First-principles data

DFT-PBEsol gives monoclinic AlCsTe$_{2}$ in C2 a shear modulus (Hill average) of 3.47 GPa, a Young's modulus (Hill average) of 9.27 GPa, a Poisson's ratio (Hill average) of 0.335, a longitudinal speed of sound in a polycrystal of 1.925 km/s and a transverse speed of sound in a polycrystal of 0.960 km/s.
DFT-HSE06 gives monoclinic In$_{2}$ScGaN$_{4}$ in Cm (biaxial ε$_{∥}$ = +1%, (100) plane) a volume of 11.6 Å³/atom.
MACE-MPA-0 (machine-learned potential) gives triclinic In$_{2}$CuAgSeSTe$_{2}$ in P1 a transverse speed of sound in a polycrystal of 1.630 km/s and an elastic Debye temperature of 177.4 K.
DFT-r2SCAN gives L12 Fe3Ga in Pm-3m a lattice constant a of 3.642 Å, a density of 8.155 g/cm³, a mean distance to the nearest neighbour of 2.575 Å and a mean distance from Fe to its 12 nearest neighbours of 2.575 Å. Experimentally, it has a = 3.701 Å (diffraction).
DFT (LDA) gives cubic PbCa$_{3}$O$_{5}$ in P$\bar{4}$3m an energy of formation of -2.41 eV/atom.
GAM predicts that Ti2N2O in Cmc21 has a lowest optical phonon at the zone centre (negative if imaginary) of 117.9 cm⁻¹.
SOGGA11-X gives F6RaSn in R-3 (at 6 GPa) a theoretical band gap of 10.07 eV.
r2SCAN+D3(BJ) predicts that monoclinic LiC$_{2}$S$_{2}$ in C2/m has a theoretical band gap of 1.35 eV.
DFT-PBEsol predicts that HfNbTi2C4 in Cmmm has a density of states within about 0.2 eV of the Fermi level of 0.255 states/eV per atom, a shear modulus (Hill average) of 200.7 GPa, a Young's modulus (Hill average) of 484.1 GPa, a Poisson's ratio (Hill average) of 0.206, a longitudinal speed of sound in a polycrystal of 8.246 km/s and a transverse speed of sound in a polycrystal of 5.017 km/s.
DFT-HSE06 predicts that monoclinic ordered Ba$_{0.2}$Ca$_{0.8}$O in C2/m (at the lattice parameters of BaSr$_{4}$O$_{5}$) has a theoretical smallest direct gap of 4.582 eV.
optB88-vdW gives monoclinic Al$_{4}$PtIr in C2/m a density of states within about 0.2 eV of the Fermi level of 0.272 states/eV per atom.
WC gives ZnSe in P42/mnm an energy of formation of -0.61 eV/atom. In the lab, ZnSe (F-43m) shows a formation enthalpy of -163 kJ/mol (298 K).
DFT-HSE06 gives rhombohedral Al$_{4}$In$_{3}$P$_{7}$ in R3m a theoretical smallest direct gap of 2.558 eV.
AM05 gives hexagonal SrLiAs in P6$_{3}$/mmc a hole mass (harmonic mean over directions) of 0.267 m_e.
DFT-r2SCAN predicts that tetragonal AlBN$_{2}$ in P$\bar{4}$m2 (under biaxial strain of +2% in the (001) plane, other dimensions fixed) has a theoretical smallest direct gap of 3.602 eV.
evGW0@r2SCAN gives rhombohedral Zn$_{3}$MgSe$_{3}$Te in R3m a theoretical smallest direct gap of 2.160 eV.